First-principles data

- 2H-Ge: DFT (LDA) (remark: doubtful) ΘD (elastic) 359.6 K [expt.: Ge (phase not stated): Debye temperature = 374 K (listed as high-temperature value)]
- α-Cl3CsPb, P = 2 GPa: DFT-PBE bulk modulus K 31 GPa [expt.: Cl3CsPb (cubic perovskite, Pm-3m) at ambient pressure: bulk modulus = 20.5 GPa (single crystal, 323 K, adiabatic, Hill average from single-crystal elastic constants, ultrasonic pulse)]
- B2 AlNi (space group Pm-3m), under biaxial strain of +1.6% in the (111) plane: DFT-PBE atomic volume 12 A^3/atom [expt.: unstrained AlNi (Pm-3m): volume = 11.96 Å³/atom (diffraction)]
- Ge2Sb2Te5 (space group Cm), -3% biaxial strain in (001), no Poisson relaxation: DFT-PBEsol E(ε) − E(0) 21.07 meV per atom, average in-plane stress (σxx + σyy)/2 (tensile > 0) -4.036 GPa
- AlN, under biaxial strain of +0.8% in the (11-20) plane: DFT-PBEsol atomic volume 11 A^3/atom [expt.: unstrained AlN (P63mc): volume = 10.43 Å³/atom (diffraction)]
- RuW7 (space group P-4m2): PW91 (remark: doubtful) N(E) within ~0.2 eV of EF 0.687 states/eV per atom
- CaGa2 (space group R-3m), fixed CaSi2 cell: DFT (r2SCAN) N(E) within ~0.2 eV of EF 0.721 states/eV per atom, average Fermi velocity 5.747 10⁵ m/s
- InN2Y (space group Cmmm): PET-OMAD-S (machine-learned potential) ΔEf -0.9 eV atom⁻¹
- Al8Cu3Ir (space group C2): DFT-PBE atomic volume 15 A^3/atom
- Ag4BiSbSr (space group R3m): DFT-PBEsol atomic volume 23 A^3/atom
- MoNbS4, freestanding sheet: DFT-PBEsol ΔEf -1.0 eV atom⁻¹
- K2Se5Sn2 (space group C2/c), P = 4.5 GPa: DFT (LDA) atomic volume 25 A^3/atom
- Nb2O8TiV (space group Cm), under biaxial strain of -0.8% in the (001) plane: DFT-PBEsol N(E) within ~0.4 eV of EF 0.389 states/eV per atom, spin polarization P close to the Fermi level 63.23 %, maximum atom-resolved spin moment 1.231 Bohr magnetons, E(ε) − E(0) 1.583 meV per atom, average in-plane stress (σxx + σyy)/2 (tensile > 0) -2.696 GPa
- MnO2Zn (space group P3m1), under biaxial strain of -1.5% in the (0001) plane: DFT-PBEsol lattice parameter a 3.240 Å, length of lattice vector c 5.418 Å, D_calc 5.134 g cm⁻³, average nearest-neighbor distance ⟨dNN⟩ 1.982 Å, shortest Mn–neighbor distance in the first coordination shell 2.012 Å, longest center-to-vertex distance in the Mn coordination polyhedron 2.025 Å
- ScGaAl2N4 (space group P3m1): DFT-PBE ΘD (elastic) 637.9 K
- Co7Ge6Hf4 (space group Im-3m), under biaxial strain of -1.5% in the (001) plane: PET-MAD-S 1.6 (machine-learned potential) E(ε) − E(0) 6.683 meV per atom, average in-plane stress (σxx + σyy)/2 (tensile > 0) -5.239 GPa